| compound | space group | functional | cell volume per atom [Å³ per atom] | experimental value |
|---|---|---|---|---|
| calcium magnesium orthosilicate (CaMgSiO<sub>4</sub>) | Pnma, no. 62 | r2SCAN | 11 | volume 12.24 Å³/atom (diffraction) |